Simulation summary

Within PET-OMat-S (machine-learned potential), Mg2CdCo3O6 in P3m1 (remark: without LO-TO splitting) is found to have a highest zone-center phonon frequency of 579 cm-1.
CaSrTi2O6 in P4/mmm was studied in rigid-ion Morse (force field) (remark: without LO-TO splitting), where its highest zone-center phonon frequency equals 798 cm-1.
Ba in P63/mmc was studied in DFT-PBEsol (remark: without LO-TO splitting), where its highest zone-center phonon frequency equals 77 cm-1.
B2NP in P-6m2 was studied in MACE-MPA-0+D3(BJ) (machine-learned potential) (remark: without LO-TO splitting), where its highest zone-center phonon frequency equals 1307 cm-1.
InBSb2 in P3m1 was studied in PET-MAD-S 1.6 (machine-learned potential) (remark: without LO-TO splitting), where its highest zone-center phonon frequency equals 540 cm-1.
Cs2RbI3 in I4/mmm was studied in DFT-PBEsol (remark: without LO-TO splitting), where its highest zone-center phonon frequency equals 70 cm-1.
W2SeTe3 in P3m1 was studied in optB88-vdW (remark: without LO-TO splitting), where its highest zone-center phonon frequency equals 260 cm-1.
Within PBE+D3(BJ), LuTlPI in R3m (remark: without LO-TO splitting) is found to have a highest zone-center phonon frequency of 263 cm-1.
Within DFT-PBEsol, alpha-AlF3 (remark: without LO-TO splitting) is found to have a highest zone-center phonon frequency of 694 cm-1.
Within r²SCAN+D3(BJ), SnSSe in P-3m1 (remark: without LO-TO splitting) is found to have a highest zone-center phonon frequency of 333 cm-1.
In the lab, NbS2 (3-layer polytype, R3m) at ambient pressure shows a highest zone-centre phonon of 450 cm⁻¹ (Raman spectroscopy). 2H-NbS2 in P6_3/mmc (at a pressure of 8 GPa) was studied in GFN1-xTB (tight binding) (remark: without LO-TO splitting), where its highest zone-center phonon frequency equals 400 cm-1.
ordered MgS0.5Te0.5 in P3m1 (+1.2% isotropic strain within the (11-20) plane) was studied in DFT-PBE (remark: without LO-TO splitting), where its highest zone-center phonon frequency equals 327 cm-1.
Cu7Al2Ga2 in P-6m2 was studied in MACE-MPA-0 (machine-learned potential) (remark: without LO-TO splitting), where its highest zone-center phonon frequency equals 334 cm-1.
Within PBE+D3(BJ), Al4Te2SeS in P3m1 (remark: without LO-TO splitting) is found to have a highest zone-center phonon frequency of 456 cm-1.
Within DFT (LDA), Hf2Ag in I4/mmm (remark: without LO-TO splitting) is found to have a highest zone-center phonon frequency of 163 cm-1.
ZrVMo2 in P2/m was studied in DFT-PBEsol (remark: without LO-TO splitting), where its highest zone-center phonon frequency equals 270 cm-1.